Computed values

1. Nb₆Re (#148): PBEsol+DMFT calculated band gap 0.00 eV
2. Ba₃Y₄O₉ (#146), ε_biax = +2.4% in the (0001) plane, all other strains zero: r2SCAN calculated band gap 3.82 eV; vs observed: unstrained Ba3Y4O9 (R3): band gap 5.59 eV (powder, diffuse reflectance)
3. Pb5Se2I6 (C2/m): HSE06 calculated band gap 2.21 eV
4. Ga2ScAl3N4P2 (Cm), +2% biaxial strain in the (001) plane: PBEsol calculated band gap 0.00 eV
5. Ca₃W₂N₆ (#139), ε_biax = +2% in the (001) plane, all other strains zero: PBEsol calculated band gap 0.00 eV
6. magnesium metatitanate (#155), R32 atomic arrangement with 75% mixed pairs: HSE06 calculated band gap 4.46 eV; vs observed: MgTiO3 (R-3): band gap 3.7 eV (298 K)
7. In₃Ga₄P₃Sb₄ (#160), 4 GPa: r2SCAN calculated band gap 0.00 eV
8. elemental iron (#225), uniaxially strained by +1.5% along [111]: r2SCAN calculated band gap 0.00 eV; vs observed: unstrained Fe (Im-3m): band gap 0 eV (a metal, no gap)
9. cubic trihafnium tetranitride, +3% biaxial strain parallel to (110): GW (G₀W₀@PBEsol) calculated band gap 1.64 eV; vs observed: unstrained Hf3N4 (I-43d): band gap 2.05 eV (soft X-ray absorption and emission spectroscopy)
10. AgBGeS₄ (#82): DD-RSH-CAM calculated band gap 3.52 eV
11. Zr₃W₃Ir₂ (#25): HSE06 calculated band gap 0.00 eV
12. Ba2SrPbTe4 (P2/m): LDA calculated band gap 2.05 eV
13. NbSbO5 (P4/nmm): DSH calculated band gap 5.12 eV
14. NbNi₅Mo₆ (#71): HSE06 calculated band gap 0.00 eV
15. Ag2Zn2AlGaSe6 (P1): PBEsol calculated band gap 0.24 eV
16. Mg₃MnO₄ (#47), +0.8% biaxial strain parallel to (010): HSE06 calculated band gap 3.80 eV
17. Mn₄Co₂SnSi (#115): PBEsol (remark: doubtful) calculated band gap 0.00 eV
18. Cr₂AlN (#194): r2SCAN calculated band gap 0.00 eV
19. NbWIr6 (P-6m2): r2SCAN calculated band gap 0.00 eV
20. MgZr₂Pt₄Zn (#160), R3m atomic arrangement with 25% mixed pairs: r2SCAN calculated band gap 0.00 eV
21. ZnSnGePAs (#1), ε_biax = +2% in the (001) plane, all other strains zero: r2SCAN calculated band gap 0.23 eV
22. Ti₄CrS₄ (#87): PBEsol calculated band gap 0.00 eV
23. PbSb2O6-type SrSb2O6 (P-31m): PBE0@PBE calculated band gap 5.45 eV; vs observed: band gap 5.0 eV (powder, optical)
24. Mo₃Hg (#223): PBEsol+DMFT calculated band gap 0.00 eV